According to r2SCAN meta-GGA, K2Mo3O10 [C2/c] has a formation energy from the elements of -2.21 eV per atom. According to r2SCAN meta-GGA, Li3NiCoMnO6 [C2] has a m_spin(Ni) of 1.60 μB and a m_spin(Mn) of 2.54 μB. According to SCAN, skutterudite IrAs3 has a theoretical band-gap energy of 0.36 eV. In the lab, BaDy2CuO5 (Pnma) shows a = 12.206, b = 5.673, c = 7.136 Å (diffraction, on the paper's own axes). At the r2SCAN0 level, Dy-211 (BaDy2CuO5) shows an a-axis lattice constant of 12.104 Å, a b-axis lattice constant of 5.632 Å and a lattice constant c of 7.100 Å. At the PBE+U level, Ag6Mo10O33 [P-1] (remark: it relaxed far from the starting structure) shows a theoretical band-gap energy of 1.99 eV. Measurements on MnF2 (P42/mnm) find a bulk modulus of 88.3 GPa (rutile, single crystal, 293 K, from measured elastic constants, ultrasonic light diffraction). According to BEEF-vdW, rutile MnF2 [P42/mnm] has a bulk modulus B of 80 GPa. In the lab, Mg(OH)2 (P-3m1) shows a volume of 8.20 Å³/atom (diffraction). At the DFT (PBEsol) level, brucite Mg(OH)2 [P-3m1] shows an atomic volume of 7.9 Å³/atom. At the rVV10 level, B31 NiSi shows an elastic tensor component C33 of 222 GPa, an elastic tensor component C44 of 98.6 GPa and an elastic tensor component C66 of 118 GPa. Experiment gives CsMnBr3 (P63/mmc) an ordered moment of 3.3 μB (for Mn, extrapolated to 0 K, by neutron scattering). At the r2SCAN+U+rVV10 level, CsMnBr3 [P63/mmc] shows a m_spin(Mn) of 4.54 μB. According to DFT (PBEsol), C15 HoIr2 has a formation energy from the elements of -0.81 eV per atom. According to r2SCAN meta-GGA, LiV3O8 [P21/m] (remark: the highest polar mode's) has a zone-center TO phonon frequency of 1049 cm⁻¹. At the revPBE level, Pb5(PO4)3Cl [P63/m] shows a formation energy from the elements of -1.73 eV per atom. According to r2SCAN+D3, RbFeMo2O8 [P-3m1] (remark: D3 may have made this false; the highest of several in any direction; with HSE06's ε∞) has a zone-centre longitudinal optic mode frequency of 968 cm⁻¹. In experiments on YMnO3 (hexagonal, P63cm), the saturation moment per atom is 0.04 μB (in a saturating field, average per Mn over oxygen-deficient strained film on Al2O3 with coexisting ferromagnetic and antiferromagnetic regions, SQUID magnetometry). According to r2SCANh, YMnO3 [P63cm] has a net magnetization of 0.27 Bohr magnetons per atom. As measured, Sr3Ga3TaSi2O14 (P321) has a volume of 13.15 Å³/atom (diffraction). At the DFT-LDA level, Sr3Ga3TaSi2O14 [P321] shows an atomic volume of 12.6 Å³/atom. At the r2SCAN+D3 level, Hf2Au [I4/mmm] shows a formation energy from the elements of -0.46 eV per atom.